Simulation summary

With r2SCAN, we obtain for Ga₂Cu₂S₃Se [Cm] (remark: doubtful: it includes the strain energy of another functional's geometry) an energy of formation of -0.50 eV/atom. Experimentally, InTe (I4/mcm) has a formation enthalpy of -17.2 kcal/mol (298 K). With HSE06, we obtain for tetragonal InTe [I4/mcm] an energy of formation of -0.38 eV/atom. With PBEsol, we obtain for Zn₂Mg₂STe₃ [Pmm2] an energy of formation of -0.69 eV/atom. Calculations on Ru₂Mo₂V₃TiN₄ [C2] with PBEsol (remark: doubtful: it relaxed to a cell whose proportions differ from the given one's by over 8%) yield an energy of formation of -0.63 eV/atom. Calculations on CsGaSe2 [C2/c] with SCAN+rVV10 yield an energy of formation of -1.10 eV/atom. Calculations on AlMg₂NO₂ [Cmc2₁] with r2SCAN yield an energy of formation of -2.40 eV/atom. Calculations on SbPO₄ (antimony orthophosphate) [Cmcm] with optB86b-vdW yield an energy of formation of -2.01 eV/atom. With r2SCAN, we obtain for magnesium beryllium mercury telluride (Mg₂BeHg₃Te₆) [P3m1] an energy of formation of -0.47 eV/atom. With PET-OMat-S (machine-learned potential), we obtain for Mn₂Fe₃ intermetallic [Fmmm] an energy of formation of 0.03 eV/atom. With r2SCAN, we obtain for TaPd₂ intermetallic [Cmcm] (remark: doubtful) an energy of formation of -0.45 eV/atom. Calculations on MoSi₅C₆ [P3m1] with MS-PBEl yield an energy of formation of -0.05 eV/atom. Calculations on LaTi2MgC [P4/mmm] with SCAN+rVV10 yield an energy of formation of -0.04 eV/atom. With r2SCAN+SOC, we obtain for W5TaAl2 [P-4m2] an energy of formation of -0.12 eV/atom. Calculations on Be2Zn3CdTe6 [P1] with HSE06 yield an energy of formation of -0.55 eV/atom. With PET-OMat-S (machine-learned potential), we obtain for Ti₃Te₂Se [R32] an energy of formation of -0.75 eV/atom. With r2SCAN, we obtain for hafnium vanadium oxide (HfV₃O₈) [Immm] an energy of formation of -2.85 eV/atom. Calculations on Tl₂Ba₃O₅Se [P4/mmm] with PBEsol yield an energy of formation of -1.69 eV/atom. With PET-OMat-S (machine-learned potential), we obtain for InMnSn intermetallic [P4/nmm] an energy of formation of 0.04 eV/atom. With PBEsol, we obtain for TaGe₂ (tantalum digermanide) [P4/nmm] an energy of formation of -0.22 eV/atom. With PBEsol, we obtain for Ca₂NiCu intermetallic [Amm2] an energy of formation of -0.09 eV/atom. Calculations on V₃C₂Si [P6₃/mmc] with PET-MAD-S 1.6 (machine-learned potential) yield an energy of formation of -0.61 eV/atom. Calculations on Li₃Na₃TePo₂ [Imm2] with r2SCAN+D3(BJ)-ATM (remark: doubtful: it includes the strain energy of another functional's geometry) yield an energy of formation of -1.00 eV/atom. Calculations on Zn₂MgSSe₂ [P3m1] with r2SCAN yield an energy of formation of -0.89 eV/atom. With PBEsol, we obtain for ZnAuCuGeSe₄ [I-4] an energy of formation of -0.25 eV/atom. Measurements on SrZrO3 (orthorhombic perovskite, Pnma) find a formation enthalpy of -1768 kJ/mol (powder, 298.15 K, emf third-law analysis combined with binary oxide data). With LDA, we obtain for SrZrO₃ (strontium zirconium trioxide) [R-3] (remark: doubtful: it includes the strain energy of another functional's geometry) an energy of formation of -3.73 eV/atom. With PBEsol, we obtain for lithium europium bismuth sulfide (Li₃EuBi₂S₆) [C2/m] an energy of formation of -1.07 eV/atom. With HSE06, we obtain for Li4CuNCl2 [Immm] an energy of formation of -1.12 eV/atom. Calculations on Y₂Ag₂Ga intermetallic [Cmmm] with r2SCAN+rVV10 yield an energy of formation of -0.41 eV/atom. With LDA, we obtain for YSi₂NbO₈ [I-4m2] an energy of formation of -3.27 eV/atom. With PBEsol, we obtain for potassium calcium fluoride (K₃Ca₂F₇) [I4/mmm] an energy of formation of -3.31 eV/atom. Calculations on AuPd₂Sn intermetallic [P3m1] with HSE06 (remark: doubtful: it includes the strain energy of another functional's geometry) yield an energy of formation of -0.08 eV/atom. Calculations on Ti6Al2C [P4/mmm] with PET-MAD-S 1.6 (machine-learned potential) yield an energy of formation of -0.52 eV/atom.